First-principles data

Al1 As1 B2 P2 (I-4m2, tetragonal), biaxially strained by +2% in the (001) plane
functional: PBEsol on HSE06 bands+SOC
remark: doubtful
spherically averaged electron mobility μn (300 K): 424.9 cm²/(V s)
average in-plane electron mobility at room temperature (strain plane): 626.3 cm²/(V s)

2H-molybdenum ditelluride, -0.5% strain applied along the [11-20] axis
functional: PBEsol on HSE06 bands+SOC
remark: doubtful
spherically averaged electron mobility μn (300 K): 155.0 cm²/(V s)

SrMgSe2 (R-3m), +1.5% biaxial strain in the (0001) plane
functional: PBEsol on HSE06 bands+SOC
spherically averaged electron mobility μn (300 K): 201.7 cm²/(V s)
average in-plane electron mobility at room temperature (strain plane): 203.4 cm²/(V s)
electron mobility perpendicular to the strained plane at room temperature: 198.4 cm²/(V s)
300 K hole mobility μp, avg. over crystal directions: 42.07 cm²/(V s)
⟨μh⟩ in the strained plane (300 K): 28.66 cm²/(V s)
hole mobility perpendicular to the strained plane at room temperature: 68.90 cm²/(V s)

scandium gallium aluminum nitride ScGaAl2N4 (Cmmm, orthorhombic)
functional: PBEsol on HSE06 bands+SOC
spherically averaged electron mobility μn (300 K): 234.4 cm²/(V s)
μe along the stress axis at room temperature: 344.9 cm²/(V s)
electron mobility μe at room temperature averaged over directions normal to the stress axis: 179.2 cm²/(V s)
300 K hole mobility μp, avg. over crystal directions: 97.12 cm²/(V s)
longitudinal hole mobility μh (along the stress, T = 300 K): 164.9 cm²/(V s)
average μh normal to the stress axis at room temperature: 63.21 cm²/(V s)

GaAlNP (Cc)
functional: PBEsol on HSE06 bands+SOC
spherically averaged electron mobility μn (300 K): 441.1 cm²/(V s)
300 K hole mobility μp, avg. over crystal directions: 32.45 cm²/(V s)

LiYRhSb (F-43m)
functional: PBEsol on HSE06 bands+SOC
spherically averaged electron mobility μn (300 K): 143.8 cm²/(V s)
300 K hole mobility μp, avg. over crystal directions: 202.0 cm²/(V s)

chalcopyrite magnesium silicon arsenide (I-42d, tetragonal)
functional: PBEsol on HSE06 bands+SOC
spherically averaged electron mobility μn (300 K): 487.8 cm²/(V s)
electron mobility (⊥ c, 300 K): 528.3 cm²/(V s)
μn (∥ c, T = 300 K): 406.7 cm²/(V s)
300 K hole mobility μp, avg. over crystal directions: 422.3 cm²/(V s)
mobility of holes parallel to the basal plane at room temperature: 324.7 cm²/(V s)
c-axis μp at room temperature: 617.5 cm²/(V s)

scandium indium nitride ScInN2 (P4/nmm, tetragonal)
functional: PBEsol on HSE06 bands+SOC
remark: doubtful
spherically averaged electron mobility μn (300 K): 228.9 cm²/(V s)
electron mobility (⊥ c, 300 K): 343.3 cm²/(V s)
300 K hole mobility μp, avg. over crystal directions: 107.7 cm²/(V s)
mobility of holes parallel to the basal plane at room temperature: 160.1 cm²/(V s)

InGaN2 (P-4m2), at 20 GPa
functional: PBEsol on HSE06 bands+SOC
spherically averaged electron mobility μn (300 K): 1673 cm²/(V s)
electron mobility (⊥ c, 300 K): 1697 cm²/(V s)
μn (∥ c, T = 300 K): 1627 cm²/(V s)
300 K hole mobility μp, avg. over crystal directions: 122.8 cm²/(V s)
mobility of holes parallel to the basal plane at room temperature: 126.7 cm²/(V s)
c-axis μp at room temperature: 115.0 cm²/(V s)

Cd2 Se1 Te1 (R3m, rhombohedral)
functional: PBEsol on HSE06 bands+SOC
spherically averaged electron mobility μn (300 K): 911.3 cm²/(V s)
electron mobility (⊥ c, 300 K): 894.4 cm²/(V s)
μn (∥ c, T = 300 K): 945.3 cm²/(V s)
300 K hole mobility μp, avg. over crystal directions: 117.0 cm²/(V s)
mobility of holes parallel to the basal plane at room temperature: 161.5 cm²/(V s)
c-axis μp at room temperature: 27.99 cm²/(V s)

strontium tin telluride SrSn2Te3 (P-3m1, trigonal)
functional: PBEsol on HSE06 bands+SOC
spherically averaged electron mobility μn (300 K): 210.6 cm²/(V s)
electron mobility (⊥ c, 300 K): 272.6 cm²/(V s)
μn (∥ c, T = 300 K): 86.66 cm²/(V s)
300 K hole mobility μp, avg. over crystal directions: 228.4 cm²/(V s)
mobility of holes parallel to the basal plane at room temperature: 278.1 cm²/(V s)
c-axis μp at room temperature: 129.0 cm²/(V s)

YN (P63/mmc)
functional: PBEsol on HSE06 bands+SOC
spherically averaged electron mobility μn (300 K): 155.5 cm²/(V s)
electron mobility (⊥ c, 300 K): 119.0 cm²/(V s)
μn (∥ c, T = 300 K): 228.4 cm²/(V s)
300 K hole mobility μp, avg. over crystal directions: 135.2 cm²/(V s)
mobility of holes parallel to the basal plane at room temperature: 76.34 cm²/(V s)
c-axis μp at room temperature: 252.8 cm²/(V s)
observed: YN (Fm-3m): electron mobility 10.4 cm²/(V s) (film, 7.7e+19 carriers per cm³, 298 K, Hall mobility)

w-BN (P63mc), -2.4% uniaxial strain along [11-20]
functional: PBEsol on HSE06 bands+SOC
spherically averaged electron mobility μn (300 K): 2819 cm²/(V s)
μe along the stress axis at room temperature: 2949 cm²/(V s)
electron mobility μe at room temperature averaged over directions normal to the stress axis: 2753 cm²/(V s)
300 K hole mobility μp, avg. over crystal directions: 839.7 cm²/(V s)
longitudinal hole mobility μh (along the stress, T = 300 K): 1584 cm²/(V s)
average μh normal to the stress axis at room temperature: 467.8 cm²/(V s)
observed: BN (cubic, F-43m): hole mobility 500 cm²/(V s) (5e+18 carriers per cm³, Hall mobility, p-type); BN (zincblende, F-43m): electron mobility 200 cm²/(V s) (n-type, highest achieved, donor density 6e16 cm-3)

zirconium germanate (ZrGeO4) (Cmmm, orthorhombic), -0.75% strain applied along the [100] axis
functional: PBEsol on HSE06 bands+SOC
spherically averaged electron mobility μn (300 K): 190.7 cm²/(V s)
μe along the stress axis at room temperature: 191.2 cm²/(V s)
electron mobility μe at room temperature averaged over directions normal to the stress axis: 190.4 cm²/(V s)

CdZnSe2 (R3m), +2% biaxial strain in the (0001) plane
functional: PBEsol on HSE06 bands+SOC
remark: doubtful
spherically averaged electron mobility μn (300 K): 659.3 cm²/(V s)
average in-plane electron mobility at room temperature (strain plane): 657.1 cm²/(V s)
electron mobility perpendicular to the strained plane at room temperature: 663.7 cm²/(V s)
300 K hole mobility μp, avg. over crystal directions: 37.24 cm²/(V s)
⟨μh⟩ in the strained plane (300 K): 37.82 cm²/(V s)
hole mobility perpendicular to the strained plane at room temperature: 36.09 cm²/(V s)

Ga1 In1 S1 Se1 (R3m, rhombohedral)
functional: PBEsol on HSE06 bands+SOC
spherically averaged electron mobility μn (300 K): 590.2 cm²/(V s)
electron mobility (⊥ c, 300 K): 551.4 cm²/(V s)
μn (∥ c, T = 300 K): 667.8 cm²/(V s)
average in-plane electron mobility at room temperature (strain plane): 551.4 cm²/(V s)
electron mobility perpendicular to the strained plane at room temperature: 667.8 cm²/(V s)
300 K hole mobility μp, avg. over crystal directions: 79.25 cm²/(V s)

3R-indium monoselenide
functional: PBEsol on HSE06 bands+SOC
spherically averaged electron mobility μn (300 K): 1034 cm²/(V s)
electron mobility (⊥ c, 300 K): 865.4 cm²/(V s)
μn (∥ c, T = 300 K): 1371 cm²/(V s)
300 K hole mobility μp, avg. over crystal directions: 126.1 cm²/(V s)
mobility of holes parallel to the basal plane at room temperature: 40.73 cm²/(V s)
c-axis μp at room temperature: 296.8 cm²/(V s)
observed: electron mobility 1390 cm²/(V s) (3.2e+14 carriers per cm³, in the basal plane, 295 K, Hall mobility, Hall effect); InSe (phase not stated): hole mobility 5 cm²/(V s)

potassium indium telluride KInTe2 (I-4m2, tetragonal)
functional: PBEsol on HSE06 bands+SOC
spherically averaged electron mobility μn (300 K): 278.1 cm²/(V s)
electron mobility (⊥ c, 300 K): 257.7 cm²/(V s)
μn (∥ c, T = 300 K): 318.9 cm²/(V s)

2H-tungsten diselenide (P63/mmc, hexagonal), [11-20]–[0001] shear strain: +1.8%
functional: PBEsol on HSE06 bands+SOC
remark: doubtful
spherically averaged electron mobility μn (300 K): 208.9 cm²/(V s)
observed: unstrained WSe2 (P63/mmc): electron mobility 100 cm²/(V s)

half-Heusler ZrRuTe, +2.4% strain applied along the [111] axis
functional: PBEsol on HSE06 bands+SOC
spherically averaged electron mobility μn (300 K): 173.8 cm²/(V s)
μe along the stress axis at room temperature: 221.5 cm²/(V s)
electron mobility μe at room temperature averaged over directions normal to the stress axis: 149.9 cm²/(V s)
300 K hole mobility μp, avg. over crystal directions: 158.0 cm²/(V s)
longitudinal hole mobility μh (along the stress, T = 300 K): 89.43 cm²/(V s)
average μh normal to the stress axis at room temperature: 192.2 cm²/(V s)

indium aluminum nitride InAl2N3 (Imm2, orthorhombic), biaxially strained by +1% in the (010) plane
functional: PBEsol on HSE06 bands+SOC
spherically averaged electron mobility μn (300 K): 702.1 cm²/(V s)
average in-plane electron mobility at room temperature (strain plane): 724.3 cm²/(V s)
electron mobility perpendicular to the strained plane at room temperature: 657.7 cm²/(V s)
300 K hole mobility μp, avg. over crystal directions: 26.22 cm²/(V s)
⟨μh⟩ in the strained plane (300 K): 36.01 cm²/(V s)
hole mobility perpendicular to the strained plane at room temperature: 6.644 cm²/(V s)

Al2 C1 S1 (P-4m2, tetragonal)
functional: PBEsol on HSE06 bands+SOC
spherically averaged electron mobility μn (300 K): 826.2 cm²/(V s)
electron mobility (⊥ c, 300 K): 823.3 cm²/(V s)
μn (∥ c, T = 300 K): 831.9 cm²/(V s)
300 K hole mobility μp, avg. over crystal directions: 171.5 cm²/(V s)
mobility of holes parallel to the basal plane at room temperature: 113.5 cm²/(V s)
c-axis μp at room temperature: 287.5 cm²/(V s)

scandium indium nitride Sc3InN4 (Pm-3m, cubic), at 7.5 GPa
functional: PBEsol on HSE06 bands+SOC
spherically averaged electron mobility μn (300 K): 415.0 cm²/(V s)
300 K hole mobility μp, avg. over crystal directions: 256.4 cm²/(V s)

lithium scandium telluride LiScTe2 (P-3m1, trigonal)
functional: PBEsol on HSE06 bands+SOC
spherically averaged electron mobility μn (300 K): 47.12 cm²/(V s)
electron mobility (⊥ c, 300 K): 56.02 cm²/(V s)
μn (∥ c, T = 300 K): 29.32 cm²/(V s)
300 K hole mobility μp, avg. over crystal directions: 144.4 cm²/(V s)
mobility of holes parallel to the basal plane at room temperature: 202.4 cm²/(V s)
c-axis μp at room temperature: 28.40 cm²/(V s)

LiYPdPb (F-43m)
functional: PBEsol on HSE06 bands+SOC
spherically averaged electron mobility μn (300 K): 85.52 cm²/(V s)
300 K hole mobility μp, avg. over crystal directions: 455.5 cm²/(V s)

Al1 P1 Si1 (P3m1, trigonal), -1.5% strain applied along the [0001] axis
functional: PBEsol on HSE06 bands+SOC
spherically averaged electron mobility μn (300 K): 531.8 cm²/(V s)
μe along the stress axis at room temperature: 443.8 cm²/(V s)
electron mobility μe at room temperature averaged over directions normal to the stress axis: 575.8 cm²/(V s)
300 K hole mobility μp, avg. over crystal directions: 185.6 cm²/(V s)
longitudinal hole mobility μh (along the stress, T = 300 K): 322.1 cm²/(V s)
average μh normal to the stress axis at room temperature: 117.4 cm²/(V s)

As1 P1 Ru1 (Pmn21, orthorhombic), biaxially strained by +2% in the (001) plane
functional: PBEsol on HSE06 bands+SOC
spherically averaged electron mobility μn (300 K): 100.2 cm²/(V s)
average in-plane electron mobility at room temperature (strain plane): 124.7 cm²/(V s)
electron mobility perpendicular to the strained plane at room temperature: 51.03 cm²/(V s)

magnesium hafnium nitride MgHfN2 (R-3m, rhombohedral), at 7.5 GPa
functional: PBEsol on HSE06 bands+SOC
spherically averaged electron mobility μn (300 K): 334.8 cm²/(V s)
electron mobility (⊥ c, 300 K): 338.0 cm²/(V s)
μn (∥ c, T = 300 K): 328.5 cm²/(V s)
300 K hole mobility μp, avg. over crystal directions: 92.57 cm²/(V s)
mobility of holes parallel to the basal plane at room temperature: 103.2 cm²/(V s)
c-axis μp at room temperature: 71.31 cm²/(V s)

gallium(II) sulfide (GaS) (R-3m, rhombohedral)
functional: PBEsol on HSE06 bands+SOC
remark: doubtful
spherically averaged electron mobility μn (300 K): 77.45 cm²/(V s)
electron mobility (⊥ c, 300 K): 68.18 cm²/(V s)
μn (∥ c, T = 300 K): 96.01 cm²/(V s)
300 K hole mobility μp, avg. over crystal directions: 66.87 cm²/(V s)
mobility of holes parallel to the basal plane at room temperature: 20.58 cm²/(V s)
c-axis μp at room temperature: 159.4 cm²/(V s)
observed: GaS (P63/mmc): electron mobility 25 cm²/(V s) (single crystal, 298 K, Hall mobility, n-type, under illumination, photo-Hall effect), electron mobility 12 cm²/(V s) (Hall mobility), hole mobility 80 cm²/(V s) (295 K), hole mobility 80 cm²/(V s)

InGaPAs (Pmm2), -1.2% uniaxial strain along [001]
functional: PBEsol on HSE06 bands+SOC
spherically averaged electron mobility μn (300 K): 4184 cm²/(V s)
μe along the stress axis at room temperature: 4440 cm²/(V s)
electron mobility μe at room temperature averaged over directions normal to the stress axis: 4055 cm²/(V s)
300 K hole mobility μp, avg. over crystal directions: 385.7 cm²/(V s)
longitudinal hole mobility μh (along the stress, T = 300 K): 275.2 cm²/(V s)
average μh normal to the stress axis at room temperature: 440.9 cm²/(V s)

Al2PSb (R3m), +1.2% biaxial strain in the (0001) plane
functional: PBEsol on HSE06 bands+SOC
spherically averaged electron mobility μn (300 K): 1556 cm²/(V s)
average in-plane electron mobility at room temperature (strain plane): 1728 cm²/(V s)

rubidium silver selenide RbAgSe (P4/nmm, tetragonal)
functional: PBEsol on HSE06 bands+SOC
spherically averaged electron mobility μn (300 K): 139.3 cm²/(V s)
electron mobility (⊥ c, 300 K): 146.4 cm²/(V s)
μn (∥ c, T = 300 K): 125.0 cm²/(V s)